Computed values

formula, symmetry, system, measured, theory, remark, result
monoclinic MgCdZnO3 (magnesium cadmium zinc oxide), "Cm, monoclinic", +3% biaxial strain parallel to (001), -, DFT-PBE, -, longest center-to-vertex distance in the Zn coordination polyhedron 2.074 angstrom; strain along the (001) plane normal -3.298 %
wurtzite LiF, -, -, "LiF (rock salt, Fm-3m): band gap 13.7 eV (mostly low-temperature values)", GW (G0W0@PBEsol), -, calculated bandgap energy 12.04 eV
rhombohedral PbCdSe2 (lead cadmium selenide), "R-3m, rhombohedral", +3% biaxial strain parallel to (0001), -, DFT-PBEsol, doubtful: the gap is so narrow that the bands may be inverted, hole effective mass (harmonic mean over directions) 0.230 m_0
ScNi2, Fd-3m, +1% biaxial strain in the (001) plane, -, DFT-r2SCAN, -, mean density of states in a window of roughly ±0.2 eV centred on EF 0.697 states/eV per atom; strain-induced change in total energy 1.664 meV atom⁻¹; mean in-plane stress σ∥ (positive = tensile) 1.963 GPa
cubic Sc-In-Sn compound ScInSn, "F-43m, cubic", -, -, DFT-PBEsol, -, ΔEf -0.01 eV per atom
trigonal ordered Hf0.75Zr0.25S0.75Se1.25, "P3m1, trigonal", -, -, PBE+D3(BJ), doubtful: the gap is so narrow that the bands may be crossed or inverted, calculated bandgap energy 0.13 eV
GaTe (gallium telluride), -, "2D slab, in-plane εxx = εyy = +1.5%", -, DFT (LDA), -, strain-induced change in total energy 3.709 meV atom⁻¹; mean in-plane 2D stress (positive = tensile) 1.157 N/m
monoclinic YTaO4 (yttrium tantalum oxide), "P21, monoclinic", -1% biaxial strain parallel to (010), unstrained YTaO4 (phase not stated): density 7.5 g/cm³ (Nb-activated phosphor), DFT-PBE, -, a-axis lattice constant 5.148 angstrom; unit-cell edge length b 5.258 angstrom; lattice parameter c 5.373 angstrom; density 7.696 g/cm^3; average nearest-neighbor distance 2.047 angstrom; shortest bond length from Ta to its first coordination sphere 1.976 angstrom
rhombohedral Co-Ni-Cu compound CoNi2Cu, "R3m, rhombohedral", -, -, r2SCAN+rVV10, -, net spin moment 0.79 Bohr magnetons per atom
tetragonal TiWTe8 (titanium tungsten telluride), "P422, tetragonal", -, -, r2SCANh, -, calculated bandgap energy 0.00 eV
cubic Ta-Ag-Al compound Ta6AgAl, "Pm-3, cubic", -0.75% biaxial strain parallel to (001), -, DFT (LDA), -, density 15.24 g/cm^3; average nearest-neighbor distance 2.614 angstrom; shortest bond length from Al to its first coordination sphere 2.840 angstrom; longest center-to-vertex distance in the Al coordination polyhedron 2.866 angstrom; strain along the (001) plane normal 0.543 %
trigonal ordered Sn0.25Si0.25Ge0.5, "P3m1, trigonal", "P3m1 ordered phase, 17% dissimilar pairs", -, DFT-PBEsol, -, volume per atom 24.8 Å3/atom
orthorhombic Ga3PAs2, "Imm2, orthorhombic", -, -, DFT-PBE, -, longest center-to-vertex distance in the As coordination polyhedron 2.486 angstrom
ScAlO3, Cm, -1.6% uniaxial strain along [100], -, rigid-ion Morse (force field), -, strain-induced change in total energy 1.295 meV atom⁻¹; σ_uniaxial (tensile > 0) -2.464 GPa
wurtzite BeO, -, +1% axial strain in the [11-20] direction, unstrained BeO (P63mc): volume 6.90 Å³/atom (diffraction), DFT-PBE, -, volume per atom 7.1 Å3/atom
hexagonal Sr2AgAuSb2 (strontium silver gold antimonide), "P-6m2, hexagonal", -, -, PET-OMat-S (machine-learned potential), -, second-order elastic constant C44 19.86 GPa
Li2SiO3, Cmc21, -0.8% biaxial strain in the (100) plane, unstrained Li2SiO3 (Cmc21): static permittivity 6.7 (1 kHz to 10 MHz), DFT (LDA), -, static dielectric constant ε0 6.0
orthorhombic InSb (indium antimonide), "Pmmn, orthorhombic", -3% axial strain in the [010] direction, -, DFT-PBEsol, -, mean density of states in a window of roughly ±0.2 eV centred on EF 0.411 states/eV per atom
tetragonal Ce-Al compound CeAl4, "I4/mmm, tetragonal", -, -, RPBE, -, volume per atom 21.0 Å3/atom
hexagonal HfMoN2 (hafnium molybdenum nitride), "P-6m2, hexagonal", -, -, DFT-r2SCAN, -, B0 254 GPa
tetragonal ZrSrO3, "I4/mcm, tetragonal", -2% axial strain in the [110] direction, -, PBE0@PBE, -, calculated bandgap energy 6.25 eV
hausmannite (Mn3O4), -, -, "ordered moment 4.34 μB (hausmannite, for Mn, 4.7 K, tetrahedral A site)", DFT (LDA), not the ground state; doubtful: it relaxed to a cell whose proportions differ from the given one's by over 8%, mean density of states in a window of roughly ±0.4 eV centred on EF 0.554 states/eV per atom; spin polarisation near the Fermi level -78.44 %; max. atomic spin moment ms 3.370 μ_B
tetragonal TiSnO2S, "P4/mmm, tetragonal", -, -, SevenNet-0 (machine-learned potential), -, ΔEf -1.69 eV per atom
PdNi3Ge2Si2, Pm, -, -, PET-OMat-S (machine-learned potential), -, B0 140 GPa
orthorhombic Pt-In-Sn compound Pt3In3Sn2, "Pmm2, orthorhombic", -1% biaxial strain parallel to (100), -, DFT-PBE, "doubtful: the k-mesh, or the interpolation on it, may be too coarse", a-axis lattice constant 3.063 angstrom; unit-cell edge length b 8.538 angstrom; lattice parameter c 7.018 angstrom; density 10.56 g/cm^3; average nearest-neighbor distance 2.791 angstrom; shortest bond length from In to its first coordination sphere 2.761 angstrom
tetragonal Mn-Ru-Al compound MnRu6Al, "P4/mmm, tetragonal", -, -, DFT-PBE, -, calculated bandgap energy 0.00 eV
Hf3InN4, Pm-3m, -, -, DFT-PBE, -, B0 226 GPa
rhombohedral ordered In0.5Al0.5P0.75As0.25, "R3m, rhombohedral", -3.6% biaxial strain parallel to (0001), -, SevenNet-0 (machine-learned potential), -, volume per atom 23.1 Å3/atom
orthorhombic Nb-Ir compound NbIr, "Pmma, orthorhombic", using the WIr cell parameters, -, DFT-r2SCAN, doubtful, mean magnitude of the group velocity on the Fermi surface 4.640 10⁵ m/s
Ti2NbMo3, Cmmm, -1.2% biaxial strain in the (001) plane, -, DFT-PBE, -, mean density of states in a window of roughly ±0.2 eV centred on EF 1.109 states/eV per atom
monoclinic TiPtS4 (titanium platinum sulfide), "P2/m, monoclinic", -, -, r2SCAN+D3(BJ), -, ΔEf -0.97 eV per atom
orthorhombic Pd3Nb2S8 (palladium niobium sulfide), "Pbam, orthorhombic", using the Pd3Nb2Se8 cell parameters, -, BLYP, "doubtful: a control may not isolate what it is meant to, or may not be quite as described", hole effective mass (harmonic mean over directions) 1.028 m_0